formula & symmetry & case & method & result & expt. \\
\hline
CaF₂ (calcium fluoride) & Fm3̄m & (110) in-plane biaxial strain of +1.5% & MACE-MPA-0 (machine-learned potential) & mean atomic volume 14.3 Å³ per atom & unstrained CaF2 (Fm-3m): volume 13.59 Å³/atom (298 K, diffraction) \\
TiMo₃S₂Se₄Te₂ & P3m1 & - & GGA-PBEsol & density of states within about 0.4 eV of the Fermi energy 0.327 states/eV per atom & - \\
ScGeNO₂ & I2₁2₁2₁ & keeping the ScHfNO₂ lattice & r²SCAN & calculated minimum direct band gap 1.185 eV & - \\
Fe₉Al₂Ga & C2/m & Immm-ordered & r²SCAN & density of states within about 0.4 eV of the Fermi energy 0.756 states/eV per atom; spin polarization near the Fermi level -52.51 %; largest local magnetic moment (spin contribution) 2.504 μB & - \\
CdPb₄Se₃Te₂ & Cm & keeping the CdHg₄Se₃Te₂ lattice & DFT-LDA & calculated Eg 0.32 eV & - \\
Ge₃Pb₃C₄ & R3m & - & GGA-PBEsol & formation energy per atom 1.11 eV atom⁻¹ & - \\
rock-salt calcium oxide & Fm3̄m & ε_[110] = +2.4%, uniaxial & r2SCAN+rVV10 & calculated minimum direct band gap 4.447 eV & unstrained CaO (NaCl structure, Fm-3m): smallest direct gap 6.88 eV (2 K, at X) \\
Cs₂NaCoC₆N₆ & Fm3̄m & (001) in-plane biaxial strain of +2.4% & r²SCAN & calculated minimum direct band gap 4.725 eV & - \\
Mn₂CuCd & F4̄3m & keeping the Mn₂CuIn lattice & r²SCAN & density of states within about 0.2 eV of the Fermi energy 0.577 states/eV per atom; mean Fermi velocity ⟨vF⟩ 4.824 10⁵ m/s; spin polarization near the Fermi level 3.78 %; largest local magnetic moment (spin contribution) 3.921 μB & - \\
Sr₂AlNbO₆ (strontium aluminum niobate) & P4/mmm & ε_[001] = +1%, uniaxial & HSE12 & calculated Eg 2.30 eV & - \\
Ni₂Cu₇Sn₃ & Imm2 & - & r²SCAN & mean atomic volume 13.6 Å³ per atom & - \\
YAsSb & P4/nmm & - & GGA-PBEsol & density of states within about 0.4 eV of the Fermi energy 0.606 states/eV per atom & - \\